First-principles data

hexagonal NaB₆ (P6/mmm); r²SCAN; calculated E_g: 0.00 eV
tetragonal NaAlC (P4/nmm); HSE06; calculated E_g: 2.84 eV
trigonal In₂(CN₂)₃ (P312); r²SCANh; calculated E_g: 2.44 eV
monoclinic TiSi₂O₆ (C2/c); QSGW; calculated E_g: 7.68 eV
NaGaSe2 (I4/mcm), start: r²SCAN; GW (G0W0 from r²SCAN); calculated E_g: 3.17 eV
monoclinic NiMo₂O₇ (P2/c); r²SCAN+U+rVV10; calculated E_g: 2.15 eV
CsNa4LiLu10O18 (C2/m); HSE06; calculated E_g: 5.64 eV
monoclinic Y₂Te₃ (yttrium(III) telluride) (C2/m); r²SCAN+D4; calculated E_g: 1.12 eV
rhombohedral MgCN₂ (magnesium cyanamide) (R-3m); HSE06; calculated E_g: 5.05 eV
cristobalite-type boron arsenate (I-4); an optimally tuned hybrid with spin-orbit coupling; calculated E_g: 8.62 eV
tetragonal NiZn₁₀Si₉P₂₀ (I-4); r²SCAN; calculated E_g: 0.00 eV
monoclinic Bi₂Cd₃OF₁₀ (Pm); r²SCAN+rVV10; calculated E_g: 2.53 eV
BiFeF4 (P4/nnc); HSE06; calculated E_g: 3.08 eV
orthorhombic BaCaGeO₄ (Pnma); HSE06; calculated E_g: 5.17 eV
monoclinic NaLi₂Tl₃Cu₂In₂S₁₀ (C2); HSE06; calculated E_g: 0.92 eV
Hg2Mo3I7Br (P-1); HSE06; calculated E_g: 2.24 eV
tetragonal Be₇Ge₈SiP₁₆ (P-4); r²SCANh; calculated E_g: 0.00 eV
monoclinic ThB₂O₅ (C2/c); r²SCAN0; calculated E_g: 8.00 eV
hexagonal Mg₃SiTe (P6₃mc); an optimally tuned hybrid with spin-orbit coupling; calculated E_g: 1.23 eV
rhombohedral KOsF₆ (potassium hexafluoroosmate(V)) (R-3); HSE06; calculated E_g: 3.80 eV
tetragonal ordered Mg₀.₂₅Zn₀.₇₅Te (I-42m); HSE06; calculated E_g: 2.46 eV; vs experiment: Mg0.25Zn0.75Te (alloy, F-43m): band gap = 2.4 eV (UV-vis-NIR transmittance)
monoclinic La₃₁SnO₃₂Se₈S₁₆ (Cm); HSE06; calculated E_g: 1.79 eV
orthorhombic CuAl₂VN₄ (Pmn2₁); HSE06; calculated E_g: 2.24 eV
cubic Rb₂PaTaO₆ (Fm-3m); HSE06; calculated E_g: 4.79 eV
tetragonal ordered ThMg₀.₅Zn₀.₅AsN (P-4m2); r²SCANh; calculated E_g: 1.81 eV
orthorhombic K₂SnO₃ (potassium stannate) (Pnma); HSE06; calculated E_g: 3.99 eV
rhombohedral ordered LiTa₀.₅Nb₀.₅O₃ (R3); DD-RSH-CAM with spin-orbit coupling; calculated E_g: 6.13 eV
MgBe2F6 (P43212); HSE06; calculated E_g: 9.43 eV
hexagonal Li₆Zn₄Si₃O₁₃ (P6₃); HSE06; calculated E_g: 5.16 eV
Na2LiSb (F-43m); r²SCAN+rVV10; calculated E_g: 1.20 eV
AgInZrF8 (Cc); HSE06; calculated E_g: 4.90 eV
tetragonal Cd₁₀P₂O₄S₉F₄ (I-4); r²SCAN+rVV10; calculated E_g: 1.68 eV